Simulation summary

At the DFT-r2SCAN level, AgZnInS$_3$ in Cm, monoclinic shows an average volume per atom of 22.8 Å³/atom. According to DFT-r2SCAN, ordered Ir$_2$In$_{0.9375}$Al$_{0.0625}$B$_2$ in C2/m, monoclinic has an average volume per atom of 12.5 Å³/atom. According to DFT-r2SCAN, YCu$_9$Si$_2$ in I4$_1$/amd, tetragonal has an average volume per atom of 13.1 Å³/atom. At the DFT-r2SCAN level, NaCuO$_2$ in C2/m, monoclinic shows an average volume per atom of 11.3 Å³/atom. Measurements on it find a volume of 11.44 Å³/atom (diffraction). At the r2SCANh level, Sr$_6$Cu$_3$N$_5$ in P4$_2$mc, tetragonal shows an average volume per atom of 19.4 Å³/atom. As measured, it has a volume of 19.63 Å³/atom (diffraction). At the DFT-r2SCAN level, Ni$_3$RhSi$_4$ in Pm, monoclinic shows an average volume per atom of 12.4 Å³/atom. According to r2SCAN+rVV10, Ga$_2$SiTe in P$\bar{3}$m1, trigonal has an average volume per atom of 25.5 Å³/atom. At the r2SCANh level, Ga17AlO18(AsO4)6 in P1 shows an average volume per atom of 11.4 Å³/atom. According to r2SCAN+rVV10, Sr$_3$Ni$_4$As$_4$ in Immm, orthorhombic has an average volume per atom of 18.5 Å³/atom. According to DFT-r2SCAN, CaZn2 in P63/mmc has an average volume per atom of 19.4 Å³/atom. According to r2SCAN+U, Li$_4$Ti$_7$O$_{16}$ in Pnnm, orthorhombic has an average volume per atom of 10.7 Å³/atom. At the r2SCAN+rVV10 level, BaSb2O(BO3)2 in P63/m shows an average volume per atom of 13.7 Å³/atom. According to r2SCAN+U, CaMn$_{23}$F$_{48}$ in P1, triclinic has an average volume per atom of 13.0 Å³/atom. According to DFT-r2SCAN, LiCu$_2$O$_2$ in Pnma, orthorhombic has an average volume per atom of 10.0 Å³/atom. According to DFT-r2SCAN, Sr8Ca18MgO27 in R-3m has an average volume per atom of 14.6 Å³/atom. At the DFT-r2SCAN level, Ni$_5$Si in Cmmm, orthorhombic shows an average volume per atom of 10.4 Å³/atom. According to DFT-r2SCAN, LaZr$_4$N$_4$ in I4/m, tetragonal has an average volume per atom of 14.7 Å³/atom. At the DFT-r2SCAN level, SrPt5Si12 in C2/m shows an average volume per atom of 16.8 Å³/atom. According to DFT-HSE06, CaY$_2$Ge$_4$O$_{12}$ in P4/nbm, tetragonal has an average volume per atom of 13.5 Å³/atom. At the r2SCANh level, TlBi$_{16}$Mg$_7$O$_{48}$ in Fmmm, orthorhombic shows an average volume per atom of 12.8 Å³/atom. At the DFT-r2SCAN level, Ce$_2$O$_2$Se in P$\bar{3}$m1, trigonal shows an average volume per atom of 20.0 Å³/atom. According to r2SCAN+U, CaLaFeWO6 in P1 has an average volume per atom of 12.5 Å³/atom. According to r2SCAN+rVV10, Sn2Sb2Se5 in P-3m1 has an average volume per atom of 27.0 Å³/atom. According to DFT-r2SCAN, MoGeSi in P4/nmm, tetragonal has an average volume per atom of 14.2 Å³/atom. At the DFT-r2SCAN level, ordered Cd$_{0.125}$Zn$_{0.875}$O in P3m1, trigonal shows an average volume per atom of 12.3 Å³/atom. At the r2SCAN+rVV10 level, Ca2CuZn2P3 in P63/mmc shows an average volume per atom of 18.5 Å³/atom. In experiments on it, the volume is 19.04 Å³/atom (diffraction). According to DFT-r2SCAN, Dy$_{30}$O$_{43}$(SO$_2$) in P$\bar{1}$, triclinic (NSP calculation) has an average volume per atom of 13.8 Å³/atom. At the DFT-r2SCAN level, Li$_3$Ir$_2$Al$_3$ in R3m, rhombohedral shows an average volume per atom of 13.4 Å³/atom. According to DFT-r2SCAN, MgPd$_2$Cu in I4/mmm, tetragonal has an average volume per atom of 14.2 Å³/atom. At the r2SCAN+rVV10 level, CeRuAsN in P4/nmm, tetragonal shows an average volume per atom of 16.9 Å³/atom. At the DFT-HSE06 level, Sr$_2$MgTeO$_6$ in C2/m, monoclinic shows an average volume per atom of 12.4 Å³/atom. At the DFT-HSE06 level, LiSnSe$_2$ in R$\bar{3}$m, rhombohedral shows an average volume per atom of 21.9 Å³/atom.